rock-salt LuTe: theory against experiment

Volume: calculated: r2SCAN+D4 26.9 Å³/atom; PET-MAD-S 1.6 (machine-learned potential) 27.14 Å³/atom; DFT (PBE) 27.57 Å³/atom; PET-OMAD-S (machine-learned potential) 27.14 Å³/atom; PBE+D3(BJ) 26.5 Å³/atom; r2SCAN+rVV10 26.87 Å³/atom; revTPSS 26.77 Å³/atom; revPBE 27.93 Å³/atom; PBE+D3 27.17 Å³/atom; PET-OMat-S (machine-learned potential) 27.59 Å³/atom; DFT (PBEsol) 26.34 Å³/atom; DFT (r2SCAN) 27.26 Å³/atom | expt.: 26.48 Å³/atom (diffraction)
Lattice constant a: calculated: DFT (PBE) 6.042 Å; DFT (PBEsol) 5.949 Å | expt.: 5.953 Å (NaCl type, 298 K)